1. K2SI3Br3 in Fmm2: WC mean electron effective mass 0.25 m_e
2. Ba2Cu4Sn2SeS5Te2 in P1: vdW-DF mean electron effective mass 0.84 m_e
3. Cs2KIrO6 in Fm-3m: DFT-LDA mean electron effective mass 0.88 m_e
4. Ga₂B₃N₅ in Cm: DFT (PBEsol) mean electron effective mass 0.44 m_e
5. CO₂ in P4₂/mnm, at 2 gigapascals: rev-vdW-DF2 mean electron effective mass 0.81 m_e
6. ordered NaSe₀.₅S₀.₅ in P6₃mc, (101̄0)-plane biaxial strain: +1.6%, cell clamped out of plane: DFT (PBEsol) mean electron effective mass 0.33 m_e
7. Zn₅CdSSe₅ in P3m1, uniaxial [112̄0] strain of -1.6%: r2SCAN meta-GGA mean electron effective mass 0.13 m_e
8. PbBa₂TeO₆ in C2/m: LAK (remark: doubtful) mean electron effective mass 0.45 m_e
9. C₁₀Br₈ in P2₁/c: SOGGA mean electron effective mass 1.52 m_e
10. ordered Mg₀.₅Zn₀.₅SnO₃ in R3: revTPSS mean electron effective mass 0.24 m_e
11. 2H-AlN: HLE17 mean electron effective mass 0.33 m_e
12. C₄H₅NO₄S in P1̄, (100)-plane biaxial strain: +2%, cell clamped out of plane: r²SCAN+D3(BJ) (remark: doubtful) mean electron effective mass 3.16 m_e
13. Rh2O3(II)-type Ga₂O₃: DFT (PBEsol) mean electron effective mass 0.21 m_e; vs experiment: Ga2O3 (beta, monoclinic, C2/m): electron mass 0.28 m_e
14. BSiSbN₄ in R3: HSE06 hybrid DFT mean electron effective mass 0.65 m_e
15. Bi₂AuCuBa₄ in P4/mmm: BEEF-vdW mean electron effective mass 0.15 m_e
16. Nb₂O₅ in P1̄, at 8 gigapascals: HSE06+D3 mean electron effective mass 1.31 m_e; vs experiment: Nb2O5 (phase not stated) at ambient pressure: electron mass 3 m_e (density-of-states)
17. YSc3O6 in R-3: HSE12s mean electron effective mass 1.22 m_e
18. CS₂ in P4₂/mnm, (001)-plane biaxial strain: +2.25%, cell clamped out of plane: mBEEF mean electron effective mass 1.80 m_e
19. 1T-HfS2 in P-3m1, -1% uniaxial strain along [0001]: DFT-LDA mean electron effective mass 0.56 m_e
20. ordered RhSbSe₀.₂₅S₀.₇₅ in R3: r2SCAN meta-GGA mean electron effective mass 2.13 m_e
21. HgBa₂Se₂F₂ in P4̄m2: WC mean electron effective mass 0.27 m_e
22. Zn2PbSe4 in I-42m: MS1 mean electron effective mass 0.11 m_e
23. Ba2GeSe2S2 in P21/m, on the lattice of Ba2SiSe2S2: vdW-DF-cx mean electron effective mass 0.57 m_e
24. C4H6Cl10Si4 in P-1, at 4 GPa: r²SCAN+D3(BJ) mean electron effective mass 1.34 m_e
25. CN in Pnnm, at 4 gigapascals: DFT (PBEsol) (remark: doubtful: the k-points may have missed a band edge, or a crossing of bands) mean electron effective mass 0.98 m_e
26. CaCsSbCl₆ in P312: HSE06 hybrid DFT mean electron effective mass 1.24 m_e
27. hexagonal ZnSe, uniaxial [112̄0] strain of +1.5%: GLLB-SC mean electron effective mass 0.12 m_e; vs experiment: unstrained ZnSe (phase not stated): electron mass 0.17 m_e (300 K, zincblende and wurtzite not distinguished)
28. ScHfNO2 in I212121: DFT-LDA mean electron effective mass 0.59 m_e
29. Sr₆AsP₂At₃ in C2/m, uniaxial [100] strain of +2%, laterally clamped: DFT (PBEsol) (remark: doubtful) mean electron effective mass 0.17 m_e
30. ordered MoOI₀.₅Cl₃.₅ in P1, ε_biax = +0.75% in the (100) plane: r²SCAN+rVV10 mean electron effective mass 1.50 m_e
31. LiBiBaSSe₂ in Cmcm: AM05 mean electron effective mass 0.28 m_e
32. Rb2Cu2TiS4 in P42/mcm, +1% biaxial strain in the (001) plane, other dimensions held: r2SCAN meta-GGA mean electron effective mass 1.03 m_e